DFT results

According to optB86b-vdW, orthorhombic cesium lead bromide [Pnma] has a computed lowest direct band-gap energy E_dir of 2.906 eV.
According to LDA, a 2D sheet of monoclinic Mo2S3Se [P2/m] (1 layer) (remark: doubtful) has an IP of 5.6 eV.
According to PBE+D3(BJ), a neutral Se-on-In antisite (site 3 of 4) in In4TeSe2S [P3m1] (32-atom cell, from the pure elements) has a defect formation energy of 1.2 eV.
As measured, Be (hcp, P63/mmc) has a vacancy formation energy of 0.86 eV. According to PET-MAD-S 1.6 (machine-learned potential), a neutral beryllium vacancy in hexagonal beryllium [P63/mmc] (36-atom cell, from the pure elements) has a defect formation energy of 1.0 eV.
According to HSE06@PBE, a (11-20) surface slab of AlGaN2 (about 8 Å thick, with In for the outermost Ga) has a computed lowest direct band-gap energy E_dir of 2.424 eV.
According to PBE+D3(BJ), a neutral Se-on-S antisite (site 1 of 3) in Mo4S3Se3Te2 [P3m1] (36-atom cell) has a computed HOMO-LUMO gap of 0.155 eV.
At the HSE06 level, a 2D sheet of In4Te2SeS (remark: doubtful: it includes the strain energy of another functional's geometry) shows an alloy formation energy referenced to the corresponding In2TeSe and In2TeS sheets of -0.458 meV atom⁻¹.
At the PBEsol level, neutral carbon in an interstitial position in monoclinic Ti3HfBe4Si4 [P2/m] (24-atom cell) shows a D(E) averaged from about 0.4 eV below to about 0.4 eV above EF of 0.282 states/eV per atom.
According to PBEsol, NaLaHf2O6 [I-42m] has a volume per atom of 13 Å³/atom.
According to HSE06@PBE, a sheet of Sn2SSe [Amm2] (1 layer) (remark: doubtful) has an electron affinity of 3.0 eV.
At the PET-OMat-S (machine-learned potential) level, monoclinic GaIn5As6 [Cm] shows a bulk elastic modulus of 50 GPa.
At the PBE level, a neutral zirconium vacancy defect in tetragonal ZrHfSe4 [I-4m2] (30-atom cell) shows a M_tot per cell of 0.000 μ_B and a largest local magnetic moment (spin contribution) of 0.000 μ_B.
According to LDA, trigonal CrTi2N3 [P-3m1] has a D(E) averaged from about 0.4 eV below to about 0.4 eV above EF of 0.546 states/eV per atom, a spin polarisation near the Fermi level of 17.55 % and a largest local magnetic moment (spin contribution) of 1.798 μ_B.
At the PBEsol level, a (11-20)-oriented surface of trigonal In2NAs [P3m1] (7.7 Å film) shows an average nearest-neighbor distance of 2.236 Å, a film thickness (nucleus to nucleus) of 7.174 Å and a closest atom–atom distance of 2.071 Å.
At the HSE06 level, Cl substituting for S (site 4 of 8) in Cd3Zn5S8 [P3m1] (4.17% Cl) shows a computed maximum gap around the Fermi energy of 1.613 eV and a computed HOMO-LUMO gap of 0.000 eV.
At the PBEsol level, a (001) surface slab of Al2CuAg2 (about 9 Å thick ({110} on the underlying tetragonal axes), with Au for the outermost Ag) shows a D(E) averaged from about 0.2 eV below to about 0.2 eV above EF of 0.325 states/eV per atom.
At the PBEsol level, orthorhombic V2ZrC3 [Immm] shows a D(E) averaged from about 0.4 eV below to about 0.4 eV above EF of 0.482 states/eV per atom, a highest Γ-point phonon frequency of the simulation cell of 723.7 cm⁻¹, an intraband plasma frequency ωp (isotropic average) of 4.634 eV, a direction-averaged ρλ of 10.43 10⁻¹⁶ Ω m² and an excess enthalpy over a mechanical mixture of Fm-3m ZrC and Fm-3m VC of 147.1 meV atom⁻¹.
According to rev-vdW-DF2, a 2D sheet of orthorhombic arsenic [Cmce] (3 layers) (remark: doubtful: the k-mesh, or the interpolation on it, may be too coarse) has a cleavage energy of 0.5 J m-2.
According to PBE, the (110) surface of Sc3InAlN5 [I4mm] (4.5 Å film) has a computed lowest direct band-gap energy E_dir of 0.736 eV.
At the vdW-DF-cx level, a neutral silicon vacancy defect (site 1 of 4) in monoclinic Ge2Si [Pm] (24-atom cell, Si-rich) (remark: doubtful: it includes the strain energy of another functional's geometry) shows a defect formation energy of 2.1 eV.
According to PBE, a (0 1 0)-oriented surface of orthorhombic zinc germanium nitride (6.5 Å film) has a surface energy of 1.5 J m-2.
At the LDA level, a silicon atom occupying a bismuth lattice site (site 7 of 8) in monoclinic Bi4S3Se3 [Pm] (1 in 16) shows a ΔE_sub of 0.7 eV.
At the PBEsol level, C substituting for N (site 3 of 8) in YAl3N4 [Cm] (6.25% C) shows a M_tot per cell of 1 μ_B and a largest local magnetic moment (spin contribution) of 0.396 μ_B.
Experimentally, BaZrS3 (Pnma) has a band gap of 1.83 eV (distorted perovskite, powder, diffuse reflectance and transmittance). According to HSE06@PBE, perovskite barium zirconium sulfide has a computed energy gap of 2.1 eV.